First-principles data

Task: estimate the DFT (PBE) result for LiAgPbN2 [P-4m2, tetragonal] (remark: without LO-TO splitting).
Answer: top zone-centre optical mode 447 cm-1

Q: What does MACE-MPA-0+D3(BJ) (machine-learned potential) give for HfGe2SiO8 [P3m1] (remark: without LO-TO splitting)?
A: The top zone-centre optical mode is 1072 cm-1.

Task: estimate the DFT-LDA result for zinc-blende mercury selenide [F-43m, cubic] ((111) in-plane biaxial strain of -1.2%) (remark: without LO-TO splitting).
Answer: top zone-centre optical mode 142 cm-1
Experimentally, unstrained HgSe (F-43m) has a highest zone-centre phonon of 132 cm⁻¹ (far-infrared reflectivity).

Q: What does PBEsol+D3 give for Ga3AlP2Sb2 [Amm2, orthorhombic] (remark: without LO-TO splitting)?
A: The top zone-centre optical mode is 417 cm-1.